compound  symmetry  system  theory  remark  result  experiment
Pb3Si5  P3m1  -  PET-MAD-S 1.6 (machine-learned potential)  without LO-TO splitting  highest optical phonon frequency at Γ 499 cm-1  -
ScIn2GaO6  R3  +3% equibiaxial strain in (0001), other strain components zero  PBEsol  -  calculated Eg^dir 1.889 eV  -
alpha-SnO  P4/nmm  -0.75% biaxial strain in the (001) plane  TPSS  -  N(E) within ~0.2 eV of EF 0.045 states/eV per atom  -
CuO  P42/mmc  -1.5% biaxial strain in the (001) plane  vdW-DF-cx  -  N(E) within ~0.2 eV of EF 0.543 states/eV per atom; Fermi-surface average of vF 3.057 10⁵ m/s; E_strain 2.768 meV per atom; ⟨σ∥⟩ (tension positive) -2.944 GPa  -
AgLi5AlSn  R3m  uniaxially strained by -0.8% along [0001]  PBEsol  -  atomic volume 17 Å³ per atom  -
gold  Fm-3m  -  PBEsol  -  stiffness matrix element C44 35.44 GPa; Poisson's ratio (Voigt–Reuss–Hill average) 0.435; longitudinal wave velocity of the polycrystalline aggregate 3.289 km s⁻¹; speed of sound (shear waves, polycrystal) 1.113 km s⁻¹; Debye temperature from elastic constants 146.7 K  C44 = 42 GPa (fcc), Poisson's ratio = 0.44 (annealed), longitudinal speed of sound = 3316 m/s, transverse speed of sound = 1200 m/s (293 K, hard-drawn), Debye temperature = 165 K (fcc)
NaBrF6  R-3  -  PBEsol  -  atomic volume 13 Å³ per atom  -
Li6SbBi  R-3m  biaxial ε∥ = -0.5%, (0001) plane  PBEsol  -  lowest zone-center optical phonon frequency (negative if imaginary) 58.44 cm-1  -
La2GeBr2  R-3m  -  r2SCAN+rVV10  -  ΔHf -1.9 eV atom⁻¹  -
triiron tetrasulfide  Fd-3m  -  PBE  doubtful: it includes the strain energy of another functional's geometry  ΔHf -0.4 eV atom⁻¹  -
Sb2Se2Te  -  two-dimensional crystal, -1.5% in-plane biaxial strain  PBEsol  doubtful  E_vac − E_VBM 5.3 eV  -
Y3TlZnP4  P-43m  biaxial ε∥ = +1.6%, (001) plane  PBEsol  -  calculated band gap 1.0 eV  -
Cu2WS4  -  sheet, +2% biaxial strain in its plane  rev-vdW-DF2  -  E_vac − E_CBM 4.3 eV  -
AlCdInO4  R3m  -  LDA  -  calculated Eg^dir 1.176 eV  -
Ba2Cu2PSb  P-6m2  biaxial ε∥ = +3%, (0001) plane  PBEsol  -  lattice parameter along the a axis 4.478 Å; lattice constant c 9.091 Å; mass per unit volume 5.833 g/cm³; average nearest-neighbor distance 2.843 Å; shortest Cu–neighbor distance in the first coordination shell 2.585 Å; distance from copper to the furthest atom in its first coordination sphere 2.585 Å  -
zinc blende gallium bismide  F-43m  biaxial ε∥ = -1%, (110) plane  PET-MAD-S 1.6 (machine-learned potential)  without LO-TO splitting  highest optical phonon frequency at Γ 191 cm-1  -
HgIn  P-6m2  -  r2SCAN  -  atomic volume 26 Å³ per atom  HgIn (R-3m): volume = 24.25 Å³/atom (diffraction)
MoW3  Fm-3m  +2% biaxial strain in the (001) plane  EAM (force field)  -  E_strain 20.92 meV per atom; ⟨σ∥⟩ (tension positive) 10.28 GPa  -
Ba2TiSnO6  Fm-3m  -  PBE0  -  calculated Eg^dir 5.336 eV  -
Ni9Al3C  P4/mmm  biaxial ε∥ = +1.2%, (001) plane  PBE  -  E_strain 2.185 meV per atom; ⟨σ∥⟩ (tension positive) 2.687 GPa  -
2H-WSSe  -  -  optB88-vdW  -  ΔHf -0.8 eV atom⁻¹  -
silver sulfobromide  R32  -  r2SCAN  -  ΔHf -0.3 eV atom⁻¹  -
MgZnO2  Pmn21  biaxial ε∥ = -0.5%, (001) plane  SevenNet-l3i5 (machine-learned potential)  -  atomic volume 13 Å³ per atom  -
Ga4PAs3  Amm2  -1.5% biaxial strain in the (001) plane  PET-OMat-S (machine-learned potential)  -  atomic volume 23 Å³ per atom  -
bismuth trisulfide  R-3m  -  MACE-MPA-0+D3(BJ) (machine-learned potential)  -  stiffness matrix element C44 16.31 GPa; Poisson's ratio (Voigt–Reuss–Hill average) 0.256  -
CuGaI3Br  Cm  -  LDA  -  ΔHf -0.7 eV atom⁻¹  -
W4S5Se3  Cm  +1% strain along [001], no Poisson relaxation  PBE+D3(BJ)  doubtful  conduction-band effective mass 0.44 m0  -
CoRu2Cu  P-6m2  -  PBE  -  N(E) within ~0.2 eV of EF 1.003 states/eV per atom; Fermi-surface average of vF 3.662 10⁵ m/s; near-EF spin polarization 14.92 %; maximum atom-resolved spin moment 1.226 μ_B  -
Al2B2N3Sb  Amm2  at 16 GPa  PBE  -  mass per unit volume 4.474 g/cm³; average nearest-neighbor distance 1.680 Å; shortest Sb–neighbor distance in the first coordination shell 2.365 Å; distance from antimony to the furthest atom in its first coordination sphere 2.612 Å; relative change in volume ΔV/V0 -23.60 %  -
Co2NBr  P3m1  -  MACE-MPA-0 (machine-learned potential)  without LO-TO splitting  highest optical phonon frequency at Γ 426 cm-1  -
2H-SiGe  -  -  HSEsol  -  calculated Eg^dir 1.047 eV  -
cubic caesium tin bromide  Pm-3m  -  PBEsol  -  atomic volume 39 Å³ per atom  -